Simulation summary

compound  symmetry  case  theory  remark  result  experimental value
hcp iridium  P6_3/mmc, hexagonal  -  r²SCAN  -  DOS within ~0.2 eV of E_F 1.143 states/eV per atom; mean Fermi speed 5.457 10⁵ m/s  -
layered perovskite Sr2MoO4  I4/mmm  -1.2% uniaxial strain along [110]  WC  -  DOS within ~0.2 eV of E_F 0.342 states/eV per atom  -
Ni3Ta3GeSi2  P-62m, hexagonal  at 12 GPa  PW91  -  DOS within ~0.2 eV of E_F 0.746 states/eV per atom  -
MoWP2As2  Cm, monoclinic  -1% biaxial strain in the (100) plane  PBEsol  -  DOS within ~0.2 eV of E_F 0.178 states/eV per atom; strain energy per atom 3.484 meV per atom; half-trace of the in-plane stress tensor (compression negative) -3.535 GPa  -
PtPdGeSi  Pm, monoclinic  on the lattice of CoPtGeSi  AM05  -  DOS within ~0.2 eV of E_F 0.234 states/eV per atom  -
AuCuO2  R-3m, rhombohedral  at 8 GPa  r²SCAN  -  DOS within ~0.2 eV of E_F 0.289 states/eV per atom; mean Fermi speed 3.986 10⁵ m/s; DOS spin polarization near E_F -5.59 %; max. atomic spin moment m_s 0.843 μ_B  -
Ge2Ga2Te5  P-3m1  -1.2% biaxial strain in the (0001) plane  rev-vdW-DF2  doubtful  DOS within ~0.2 eV of E_F 0.402 states/eV per atom; strain energy per atom 2.102 meV per atom  -
Ga  Cmce  -2.4% uniaxial strain along [010], other dimensions held  PBEsol  -  DOS within ~0.2 eV of E_F 0.221 states/eV per atom; axial stress under uniaxial loading (tensile positive) -3.123 GPa  -
LaRe3Si2  P6/mmm  +3% biaxial strain in the (0001) plane  PBEsol  doubtful: the k-mesh, or the interpolation on it, may be too coarse  DOS within ~0.2 eV of E_F 0.907 states/eV per atom  -
A15 PtNb3  Pm-3n, cubic  +1% biaxial strain in the (001) plane  optB88-vdW  -  DOS within ~0.2 eV of E_F 1.270 states/eV per atom  -
WReTe4  P-6m2  at 1 GPa  LDA  -  DOS within ~0.2 eV of E_F 0.605 states/eV per atom; max. atomic spin moment m_s 0.000 μ_B  -
Pd5CoSi2Ge  Amm2  -  revPBE  -  DOS within ~0.2 eV of E_F 0.446 states/eV per atom  -
Se  Pmma  +3% biaxial strain in the (001) plane  r2SCAN+D4  -  DOS within ~0.2 eV of E_F 0.488 states/eV per atom; mean Fermi speed 9.792 10⁵ m/s  -
Ti3ZrN4  Pm-3m, cubic  -  PBEsol  -  DOS within ~0.2 eV of E_F 0.425 states/eV per atom; Voigt–Reuss–Hill shear modulus 185.4 GPa; E_Hill 457.4 GPa; C12 114.8 GPa; C44 148.6 GPa; transverse wave speed c_T in a polycrystalline solid 5.551 km s⁻¹  -
scandium monochloride (ScCl)  R-3m, rhombohedral  -  LDA  -  DOS within ~0.2 eV of E_F 1.817 states/eV per atom; mean Fermi speed 0.918 10⁵ m/s  -
anti-NiAs-type niobium mononitride  -  -  PBE  -  DOS within ~0.2 eV of E_F 0.204 states/eV per atom; mean Fermi speed 4.504 10⁵ m/s; Voigt–Reuss–Hill shear modulus 199.7 GPa; E_Hill 494.9 GPa; C11 584.8 GPa; C12 202.9 GPa  NbN (hexagonal epsilon, P63/mmc): shear modulus = 201 GPa (ceramic, 300 K, ultrasonic measurements); NbN (hexagonal): Young's modulus = 480 GPa
body-centered cubic nickel  -  at 2.5 GPa  r²SCAN  -  DOS within ~0.2 eV of E_F 1.653 states/eV per atom; mean Fermi speed 3.231 10⁵ m/s  -
VNbTaN3  P-6, hexagonal  -1.5% biaxial strain in the (0001) plane  PBE  doubtful: the k-mesh, or the interpolation on it, may be too coarse  DOS within ~0.2 eV of E_F 0.216 states/eV per atom  -
Ni2Pt3Mn3  P4mm, tetragonal  on the lattice of Mn3Co3Ni2  PW91  -  DOS within ~0.2 eV of E_F 0.902 states/eV per atom  -
RePdSe4  P3m1, trigonal  at 0.5 GPa  LDA (VWN)  -  DOS within ~0.2 eV of E_F 0.735 states/eV per atom; DOS spin polarization near E_F 49.91 %; max. atomic spin moment m_s 0.623 μ_B  -
ReWS4  P-6m2, hexagonal  -  PBE+D3(BJ)  -  DOS within ~0.2 eV of E_F 0.588 states/eV per atom  -
SnCdTe2  R-3m  on the lattice of PbCdTe2  PBEsol  -  DOS within ~0.2 eV of E_F 0.265 states/eV per atom; mean Fermi speed 6.002 10⁵ m/s  -
Ru  Fm-3m  -  PBE  -  DOS within ~0.2 eV of E_F 1.111 states/eV per atom; mean Fermi speed 6.655 10⁵ m/s; Voigt–Reuss–Hill shear modulus 182.9 GPa; E_Hill 457.9 GPa; C11 468.5 GPa; C12 226.7 GPa  Ru (P63/mmc): shear modulus = 170 GPa (296 K), Young's modulus = 412 GPa
LaZn  Pm-3m  -  r²SCAN  -  DOS within ~0.2 eV of E_F 1.006 states/eV per atom; mean Fermi speed 4.058 10⁵ m/s  -